Computed values

K<sub>3</sub>BaRhO<sub>5</sub> (#1) by r2SCAN meta-GGA → ρ<sub>calc</sub> 4.16 g/cm3, energy relative to competing phases 75 meV atom⁻¹, cohesion energy 3.96 eV atom⁻¹
Ta<sub>2</sub>Nb<sub>3</sub>Te<sub>10</sub> (#164) by r2SCAN+D4 → ρ<sub>calc</sub> 7.67 g/cm3, electronic density of states at the Fermi level N(E<sub>F</sub>) 0.603 per eV per atom
Ce<sub>2</sub>RuIr<sub>3</sub> (#166), spin polarisation off by r2SCAN meta-GGA → formation energy -0.69 eV atom⁻¹
Ruddlesden-Popper Sr2TiO4 (I4/mmm) by r2SCAN+U → ρ<sub>calc</sub> 5.00 g/cm3, energy relative to competing phases -11 meV atom⁻¹; vs observed: density = 4.7 g/cm³
LuNiP (#216) by r2SCAN meta-GGA → formation energy -1.04 eV atom⁻¹
Ge<sub>7</sub>Te<sub>2</sub>I<sub>10</sub> (#164) by HSE06 hybrid DFT → computed E<sub>g</sub> 0.74 eV
Ruddlesden-Popper barium orthostannate (#139) by G0W0@r2SCAN → computed E<sub>g</sub>,dir − E<sub>g</sub> (G0W0, no excitonic effects) 0.38 eV
CsCaBi (#129) by HSE06 hybrid DFT → computed E<sub>g</sub> 1.65 eV
tin(II) bromide (#58) by r2SCAN+rVV10 → computed minimum direct energy gap 1.95 eV; vs observed: SnBr2 (Pnma): band gap = 3.4 eV (powder, 300 K, diffuse reflectance)
GdIr<sub>2</sub> (#194) by r2SCAN meta-GGA → ρ<sub>calc</sub> 16.65 g/cm3, energy relative to competing phases 11 meV atom⁻¹, cohesion energy 6.91 eV atom⁻¹, electronic density of states at the Fermi level N(E<sub>F</sub>) 0.22 per eV per atom
SrTc<sub>2</sub>O<sub>8</sub> (#164) by DFT (PBE) → computed minimum direct energy gap 3.59 eV
Au<sub>6</sub>SeS<sub>3</sub> (#8) by r2SCAN+D4 → computed minimum direct energy gap 1.41 eV
MnCu (P4/nmm) by r2SCAN+rVV10 → V/N 12.8 Å³ per atom
Ac<sub>3</sub>Bi<sub>2</sub>Sb (#164) by r2SCAN meta-GGA → V/N 40.5 Å³ per atom
ThPa2Hf2P5 (R3m) by r2SCAN meta-GGA → V/N 20.8 Å³ per atom
CuC<sub>4</sub>N<sub>3</sub> (#46) by r2SCAN meta-GGA → magnetization M 0.00 μB per atom
BiCuOTe (P4/nmm) by HSE06 hybrid DFT → computed minimum direct energy gap 0.80 eV
TlFeSe<sub>2</sub> (#22) by r2SCAN meta-GGA → V/N 26.6 Å³ per atom; vs observed: TlFeSe2 (C2/m): volume = 25.75 Å³/atom (diffraction)
L11 silver antimony telluride by r2SCAN+rVV10 → magnetization M 0.00 μB per atom
Li13Sn5 (P-3m1) by r2SCAN meta-GGA → ρ<sub>calc</sub> 3.51 g/cm3, energy relative to competing phases -1 meV atom⁻¹, cohesion energy 2.48 eV atom⁻¹, electronic density of states at the Fermi level N(E<sub>F</sub>) 0.17 per eV per atom; vs observed: density = 3.46 g/cm³
Ac<sub>2</sub>CuGa (#225) by DFT (PBEsol) → ρ<sub>calc</sub> 8.88 g/cm3, electronic density of states at the Fermi level N(E<sub>F</sub>) 0.82 per eV per atom
K5HCl4 (I4/m) by r2SCAN+rVV10 → ρ<sub>calc</sub> 1.93 g/cm3, energy relative to competing phases 11 meV atom⁻¹, cohesion energy 3.10 eV atom⁻¹
NdTaN2 (P63/mmc) by DFT (PBE) → modulus of rigidity (G) 133.7 GPa, Young modulus 335 GPa
Rh2Be15Ga2 (P-6m2) by DFT (PBE) → magnetization M 0.00 μB per atom